Computed values

According to PBEsol, monoclinic MgZnCd2Te4 in #6 (remark: doubtful: the k-mesh, or the interpolation on it, may be too coarse) has a low-frequency dielectric constant of 10.7.
According to PET-OMat-S (machine-learned potential), monoclinic palladium diselenide (PdSe2) in #14 (under an applied pressure of 3 GPa) has an atomic volume of 20.4 Å³/atom. Experiment gives PdSe2 (Pbca) at ambient pressure a volume of 21.20 Å³/atom (diffraction).
According to PBEsol, tetragonal Rh2CuAl in #123 has an E_f of -0.52 eV/atom.
At the B3PW91 level, rhombohedral LiLuTe2 in #166 shows a calculated VBM–CBM gap of 2.13 eV.
At the rVV10 level, trigonal SnNbS3Se in #156 shows a frequency of the lowest Γ-point optical mode (negative values denote imaginary frequencies) of 28.24 cm⁻¹.
According to r2SCAN, Ru3Sb2 in P-3m1 (remark: without LO-TO splitting) has a maximum zone-center phonon frequency (no LO-TO splitting) of 246 cm⁻¹.
According to optB86b-vdW, In2SSe2 in I41md has an electron effective mass m* of 0.21 m_0.
At the PBEsol level, triclinic SrBO3 in #1 (remark: doubtful: two programs disagree under PBEsol) shows an electron effective mass m* of 0.85 m_0.
According to r²SCAN+D3(BJ), chalcopyrite magnesium silicon phosphide (+2% uniaxial strain parallel to [110]) has a calculated lowest direct band-gap energy E_dir of 1.517 eV. In experiments on unstrained MgSiP2 (chalcopyrite, I-42d), the band gap is 2.03 eV.
According to r2SCAN, AlGeP in Cm (remark: doubtful) has a low-frequency dielectric constant of 11.4.
According to PBEsol, trigonal W2CuCS2 in #156 has an atomic volume of 14.0 Å³/atom.
At the rVV10 level, TiSn3S4Se4 in P3m1 shows a calculated VBM–CBM gap of 0.21 eV.
At the MACE-MPA-0 (machine-learned potential) level, tetragonal Ni5Ag in #123 (same cell size and shape as Ni5Cu) shows a frequency of the lowest Γ-point optical mode (negative values denote imaginary frequencies) of 96.05 cm⁻¹.
According to N12, cubic VFeCoGa in #216 (+1.6% (001) biaxial strain) has a density of electronic states g(E) within roughly 0.2 eV on either side of the Fermi level of 0.810 states/eV per atom, an average electron speed at the Fermi level of 1.394 10⁵ m/s, a spin polarization near the Fermi level of 79.31 %, a highest spin moment of any atom of 0.526 μ_B, an elastic strain energy of 3.273 meV atom⁻¹ and a mean in-plane stress σ∥ (positive = tensile) of 3.316 GPa.
According to r2SCAN, orthorhombic tricopper silicide (Cu3Si) in #65 has a density of electronic states g(E) within roughly 0.2 eV on either side of the Fermi level of 0.251 states/eV per atom, an average electron speed at the Fermi level of 9.762 10⁵ m/s, a ħω_p (directional average) of 7.839 eV and a direction-averaged ρλ of 8.482 10⁻¹⁶ Ω m².
At the PBEsol level, Cu2ZnSiS4 in Pc (-1.2% biaxial strain in the (100) plane) shows a frequency of the lowest Γ-point optical mode (negative values denote imaginary frequencies) of 66.36 cm⁻¹, a one-third of the trace of the high-frequency dielectric tensor of 7.780 and a directionally averaged long-wavelength refractive index of 2.789.